cubic KZnF3
functional: PBEsol
elastic modulus C33: 136 GPa
elastic modulus C44: 33.3 GPa
elastic modulus C66: 33.3 GPa
measured: C44 38.1 GPa